DFT results

We ran HSE06 on a ruthenium-for-iridium substitution in cubic TaIrGe (F-43m) (substituted fraction x = 1/8) and found that its calculated largest gap near EF is 1.386 eV and its calculated ε(lowest unoccupied) − ε(highest occupied) is 0.000 eV. In the lab, undoped TaIrGe (cubic half-Heusler (LiAlSi-type), F-43m) shows a band gap of 1.64 eV (ceramic, 300 K, UV-vis diffuse reflectance).
When a neutral Se-on-Pb antisite (next to 3 S and 3 Te) in Pb8S3SeTe4 (R-3m) (32-atom cell) is calculated with DD-RSH-CAM+SOC, the calculated largest gap near EF is 0.347 eV and the calculated ε(lowest unoccupied) − ε(highest occupied) is 0.347 eV.
When an indium-for-gallium substitution (site 2 of 4) in triclinic Ga4Al2AsSb5 (P1) (substituted fraction x = 1/12) is calculated with M08-HX, the calculated largest gap near EF is 2.820 eV and the calculated ε(lowest unoccupied) − ε(highest occupied) is 2.820 eV.
When V substituting for Ti in karrooite (MgTi2O5) (Cmcm) (1 in 12) is calculated with HSE06, the calculated largest gap near EF is 3.434 eV, the calculated ε(lowest unoccupied) − ε(highest occupied) is 3.434 eV, the total magnetization of the cell is 1 Bohr magnetons and the largest local magnetic moment (spin contribution) is 0.793 Bohr magnetons. When undoped MgTi2O5 (pseudobrookite, Cmcm) is measured, the band gap is 3.4 eV.
We ran SCAN+rVV10 on cubic Mg6TiO8 (Fm-3m) and found that its calculated largest gap near EF is 4.176 eV and its calculated ε(lowest unoccupied) − ε(highest occupied) is 4.176 eV.
We ran revTPSS on a tantalum-for-hafnium substitution in tetragonal ordered Hf0.5Zr0.5O2 (P-4m2) (25% Ta-doped, under +1.2% (001) epitaxial strain) (remark: doubtful: the moment doesn't fit the electron count, so bands are partly filled on this k-mesh) and found that its calculated largest gap near EF is 3.686 eV and its calculated ε(lowest unoccupied) − ε(highest occupied) is 0.000 eV.
When neutral antisite gallium on the iodine sublattice (2-fold site) in monoclinic digallium tetraiodide (GaI2) (C2/m) (24 atoms/cell) is calculated with rVV10, the calculated largest gap near EF is 0.496 eV and the calculated ε(lowest unoccupied) − ε(highest occupied) is 0.496 eV.
When neutral antisite aluminum on the arsenic sublattice (site 7 of 7) in monoclinic ordered In0.375Al0.625P0.125As0.875 (Pm) (32 atoms/cell) is calculated with EV93, the calculated largest gap near EF is 0.686 eV and the calculated ε(lowest unoccupied) − ε(highest occupied) is 0.000 eV.
We ran HSE06+D3(BJ) on a lead-for-silver substitution in rhombohedral CaAgSeCl (R-3m) (substituted fraction x = 1/8) and found that its calculated largest gap near EF is 2.333 eV, its calculated ε(lowest unoccupied) − ε(highest occupied) is 0.117 eV, its total magnetization of the cell is 1 Bohr magnetons and its largest local magnetic moment (spin contribution) is 0.111 Bohr magnetons.
When N substituting for O (next to 1 Hf, 2 La and 1 Sr) in SrLa2HfO6 (R3) (1 in 18) is calculated with r2SCAN+D3(BJ)-ATM, the calculated largest gap near EF is 2.643 eV and the calculated ε(lowest unoccupied) − ε(highest occupied) is 1.335 eV.
We ran HSE06 on an antimony-for-tin substitution in orthorhombic ordered Sn0.125Ge0.625Si0.25 (Pmm2) (substituted fraction x = 1/4) and found that its calculated largest gap near EF is 0.539 eV and its calculated ε(lowest unoccupied) − ε(highest occupied) is 0.000 eV.
We ran HSE06 on a neutral phosphorus interstitial in monoclinic ordered In0.5Ga0.25Al0.25P (Pm) (32 atoms/cell) and found that its calculated largest gap near EF is 1.325 eV and its calculated ε(lowest unoccupied) − ε(highest occupied) is 0.000 eV. In the lab, undoped In0.5Ga0.25Al0.25P (alloy, F-43m) shows a band gap of 2.25 eV (disordered alloy, at direct-indirect crossover composition).
When In substituting for Zr in ZrO2 (Pca21) (1 in 8) is calculated with LDA (remark: doubtful: the cell may not be fully relaxed), the calculated largest gap near EF is 3.757 eV and the calculated ε(lowest unoccupied) − ε(highest occupied) is 0.000 eV. In experiments on undoped ZrO2 (phase not stated), the band gap is 5.8 eV (indirect).
When Ge substituting for N in LiCa2NSe (P4/mmm) (1 in 8) is calculated with PBEsol+D3(BJ), the calculated largest gap near EF is 0.265 eV and the calculated ε(lowest unoccupied) − ε(highest occupied) is 0.000 eV.
When a chromium-for-platinum substitution in cubic lithium hexahydridoplatinate(IV) (Li2PtH6) (Fm-3m) (substituted fraction x = 1/8) is calculated with r²SCAN (remark: doubtful: the moment doesn't fit the electron count, so bands are partly filled on this k-mesh), the calculated largest gap near EF is 3.185 eV and the calculated ε(lowest unoccupied) − ε(highest occupied) is 0.000 eV.
We ran HISS on orthorhombic Sc5GaN6 (Pmmm) and found that its calculated largest gap near EF is 1.927 eV and its calculated ε(lowest unoccupied) − ε(highest occupied) is 1.927 eV.
When a zinc-for-copper substitution in hexagonal KCuTe (P63/mmc) (substituted fraction x = 1/8) is calculated with DD-RSH-CAM, the calculated largest gap near EF is 1.149 eV and the calculated ε(lowest unoccupied) − ε(highest occupied) is 0.000 eV.
We ran HSE06 on neutral antisite sulfur on the mercury sublattice in trigonal ordered Mg0.25Cd0.5Hg0.25S (P3m1) (32 atoms/cell) and found that its calculated largest gap near EF is 1.828 eV and its calculated ε(lowest unoccupied) − ε(highest occupied) is 1.828 eV.
When a neutral oxygen vacancy defect (site 2 of 4) in monoclinic GdBiO3 (Cm) (30 atoms/cell) is calculated with HSE06, the calculated largest gap near EF is 2.117 eV, the calculated ε(lowest unoccupied) − ε(highest occupied) is 1.516 eV, the total magnetization of the cell is 42 Bohr magnetons and the largest local magnetic moment (spin contribution) is 6.918 Bohr magnetons. Experimentally, undoped GdBiO3 (fluorite-type cubic, Fm-3m) has a band gap of 2.25 eV (powder, UV-Vis diffuse reflectance).
We ran r2SCAN+D3(BJ)-ATM on triclinic RbSbS2 (P-1) and found that its calculated largest gap near EF is 2.191 eV and its calculated ε(lowest unoccupied) − ε(highest occupied) is 2.191 eV.
We ran HSE06+D3(BJ) on a neutral sulfur vacancy defect in orthorhombic BSF (Amm2) (24 atoms/cell) and found that its calculated largest gap near EF is 3.796 eV and its calculated ε(lowest unoccupied) − ε(highest occupied) is 3.796 eV.
When a gadolinium-for-lanthanum substitution in rhombohedral Na2LaO6I (R-3) (substituted fraction x = 1/7) is calculated with r²SCAN, the calculated largest gap near EF is 3.197 eV and the calculated ε(lowest unoccupied) − ε(highest occupied) is 3.197 eV.
We ran HSE06 on orthorhombic ordered In0.5Al0.5N (Pmm2) and found that its calculated largest gap near EF is 1.787 eV and its calculated ε(lowest unoccupied) − ε(highest occupied) is 1.787 eV. As measured, In0.5Al0.5N (alloy, wurtzite, P63mc) has an optical gap of 2.56 eV (film, sputtered on sapphire, degenerate n-type 10^20-10^21 cm-3, Burstein-Moss shifted).
We ran HSE06 on an aluminum-for-cobalt substitution (site 2 of 2) in triclinic cobalt pyroborate (Co2B2O5) (P-1) (substituted fraction x = 1/8) and found that its calculated largest gap near EF is 1.979 eV, its calculated ε(lowest unoccupied) − ε(highest occupied) is 1.979 eV, its total magnetization of the cell is 20 Bohr magnetons and its largest local magnetic moment (spin contribution) is 2.690 Bohr magnetons.